Computed values

AgCuPS4 [I-4], +1.5% biaxial strain in the (001) plane by PBEsol → volume per atom 21.0 Å^3/atom
Ta₂WSnS₈ [Cm], at a pressure of 1 GPa by r2SCAN+D3(BJ) → volume per atom 19.5 Å^3/atom
ZrMoSi₂C₄ [P3m1] by PBEsol → volume per atom 12.3 Å^3/atom
ordered Ba₀.₂₅Sr₀.₇₅Se₀.₂₅Te₀.₇₅ [Amm2], biaxially strained by -2% in the (010) plane by HSE06 → volume per atom 36.0 Å^3/atom
CrMn₂Cu [Fm3̄m] by r2SCAN → volume per atom 13.4 Å^3/atom
Ba2MnP2O8 [C2/m], +0.8% biaxial strain in the (001) plane by PBEsol → volume per atom 16.3 Å^3/atom [experiment: unstrained Ba2MnP2O8 (P21/c): volume = 14.89 Å³/atom (diffraction)]
TaPt6Pb [Cmmm], Cmmm order by EAM (force field) (remark: doubtful: it relaxed to a cell whose proportions differ from the given one's by over 8%) → volume per atom 17.7 Å^3/atom
InN [P4₂/mnm], biaxially strained by -1.5% in the (001) plane by PBEsol → volume per atom 15.9 Å^3/atom [experiment: unstrained InN (P63mc): volume = 15.39 Å³/atom (diffraction)]
AgNiS₂ [P6₃/mmc], biaxially strained by +1.5% in the (0001) plane by PET-OMat-S (machine-learned potential) → volume per atom 18.3 Å^3/atom
C₁₀H₁₅N₃O₈ [P1], at a pressure of 2 GPa by HSE06+D3 → volume per atom 7.8 Å^3/atom [experiment: C10H15N3O8 (P1) at ambient pressure: volume = 8.78 Å³/atom (291 K, diffraction)]
Ru₄RhNi [P3m1], at a pressure of 7.5 GPa by BEEF-vdW → volume per atom 13.2 Å^3/atom
SrCoF₄ [Cmcm] by r2SCAN → volume per atom 14.0 Å^3/atom
LaSn₂BiO₆ [R3̄], uniaxial strain ∥ [112̄0]: +0.5% by PBEsol → volume per atom 16.4 Å^3/atom
CaPdSn4 [Cmcm] by r2SCAN → volume per atom 25.0 Å^3/atom
SrPO₃ [I4/mmm] by LDA → volume per atom 10.6 Å^3/atom
Ag₂BiAsSe₄ [Imma], at a pressure of 1 GPa by SevenNet-l3i5 (machine-learned potential) → volume per atom 23.3 Å^3/atom